| compound | space group | system | lab value | method | remark | result |
|---|---|---|---|---|---|---|
| Sc2BiSbSe4Te2 | Cm | sheet, 1 layer | - | PET-OMat-S+D3(BJ) (machine-learned potential) | - | cleaving energy 0.53 J m⁻² |
| PtZrSi2 | Pmn2_1, no. 31 | (010) surface, 11.6 Å thick film | - | PBE | - | mean NN distance 2.522 angstrom; z_max − z_min of the slab's atomic positions 10.48 angstrom; smallest interatomic separation 2.384 angstrom |
| GaIn2Sb3 | Imm2, no. 44 | (010) surface, 20.7 Å thick film | - | HSE06 | - | ionisation energy 4.80 eV |
| Na2BrF | P4/mmm | - | - | r²SCAN | - | conduction-band effective mass 0.43 m_e |
| SnGeS2Se2 | Pm, no. 6 | - | - | rev-vdW-DF2 | - | calculated E_gap 0.24 eV |
| NiCdSe2 | R3m, no. 160 | (11-20) surface, 8.2 Å thick film | - | PBE | - | mean NN distance 2.380 angstrom; z_max − z_min of the slab's atomic positions 7.259 angstrom; smallest interatomic separation 2.269 angstrom |
| Li3N | P6/mmm | (10-10) surface, 12.5 Å film | bulk Li3N (P6/mmm): band gap = 2.2 eV (300 K) | HSE06@PBE | - | calculated E_gap 1.85 eV |
| beta-tin elemental silicon | I4_1/amd, no. 141 | (001) surface, 10.5 Å thick film | Si (Fd-3m): surface energy = 1.23 J/m² ({111} implied) | PBEsol | - | surface energy per unit area 1.00 J m⁻² |
| B31 nickel monosilicide | - | (100) surface, 5.1 Å thick film | - | r2SCAN+rVV10 | doubtful: it includes the strain energy of another functional's geometry | surface energy per unit area 2.55 J m⁻² |
| strontium magnesium tungstate | I4/m, no. 87 | (100) surface, 8.3 Å thick film | - | PBE | - | EA 3.53 eV |
| ordered Sn0.5Si4.5C | Cm, no. 8 | - | - | r2SCAN+rVV10 | doubtful: it includes the strain energy of another functional's geometry | ΔHf 0.42 eV per atom |
| Ga2AlAs3 | I-4m2, no. 119 | - | - | PBE | - | atomic volume 23.6 Å³/atom |
| FeMnSSe | R3m | (11-20) surface, 7.0 Å film | - | LDA | doubtful | density of states within about 0.2 eV of the Fermi energy 0.829 states/eV per atom; DOS spin polarization near EF -16.83 %; largest local spin magnetic moment μ_spin 3.106 Bohr magnetons |
| B2 AgMg | - | - | - | PW91 | - | density of states within about 0.4 eV of the Fermi energy 0.289 states/eV per atom |
| SnPbSeTe | R3m, no. 160 | indium-on-tin substitution (InSn), 1 in every 7 substituted | - | PET-OMAD-S (machine-learned potential) | - | energy of substitution 0.07 eV |
| Ni3Sn | P63/mmc | (0001) surface, 10.6 Å film | - | optB88-vdW | doubtful | density of states within about 0.2 eV of the Fermi energy 0.896 states/eV per atom |
| baddeleyite (zirconium(IV) oxide) | - | (010) surface, 7.8 Å thick film | - | PBEsol | - | ionisation energy 3.67 eV |
| W3NbS5Te3 | Cm, no. 8 | - | - | PBE+D3(BJ) | - | mean W–neighbor distance (3 nearest neighbors) 2.410 angstrom; mean Nb–neighbor distance (3 nearest neighbors) 2.426 angstrom |
| Si2GeN4 | P2_1/m, no. 11 | selenium-on-nitrogen substitution (SeN) (site 3 of 4), 1 in every 16 substituted | - | PBE+D3(BJ) | doubtful: it includes the strain energy of another functional's geometry | energy of substitution 4.41 eV |
| ordered TiSi0.5Ge0.5 | Pmmm, no. 47 | neutral vacancy on the germanium sublattice (VGe), 32-atom host supercell | - | PBE | - | mean outward NN displacement Δr around the defect -0.042 angstrom; max. displacement of host atoms 0.099 angstrom |
| ordered GaSe0.75S0.25 | P3m1, no. 156 | aluminum-on-gallium substitution (AlGa) (site 1 of 4), 1 in every 16 substituted | - | HSE06@PBE | - | calculated widest band gap in the vicinity of the Fermi level 1.688 eV; calculated occupied-unoccupied gap 1.688 eV |
| CdPtHf4 | C2/m, no. 12 | - | - | r²SCAN | - | calculated E_gap 0.00 eV |
| Pt | Fm-3m | - | volume = 15.08 Å³/atom (diffraction) | PBE | - | atomic volume 15.6 Å³/atom |
| CrSiTeS2 | - | two-dimensional crystal | - | LDA | not the ground state | largest local spin magnetic moment μ_spin 3.357 Bohr magnetons |
| ordered Na0.5Li0.5Ga4 | C2/m, no. 12 | - | - | PET-OMat-S (machine-learned potential) | - | min. optical phonon freq. at Γ (imag. as negative) 37.66 cm-1 |
| Si2CGe | P6_3mc, no. 186 | (11-20) surface, 6.9 Å thick film | - | optB88-vdW | - | ionisation energy 4.49 eV |
| TiZr2HfO8 | C222, no. 21 | - | - | HSE06 | - | calculated widest band gap in the vicinity of the Fermi level 4.590 eV; calculated occupied-unoccupied gap 4.590 eV |
| ordered Hf0.25Ti0.75 | P4/mmm, no. 123 | (110) surface, 8.5 Å thick film | - | PBE | - | workfunction 3.99 eV |
| TiSiC2 | P63mc | (10-10) surface, 14.0 Å film | - | PBEsol | - | ionisation energy 4.87 eV |
| tungsten(IV) telluride | Pmn2_1, no. 31 | two-dimensional crystal, 1-layer | WTe2 (Pmn21): work function = 4.9 eV ((001) face, laser ARPES) | LDA | - | workfunction 4.47 eV |
| Al2Ga2P3As | Cm, no. 8 | (010) surface, 3.9 Å thick film | - | PBE | - | EA 3.72 eV |
| WZrSi4 | F222, no. 22 | - | - | SCAN | - | density of states within about 0.4 eV of the Fermi energy 0.287 states/eV per atom |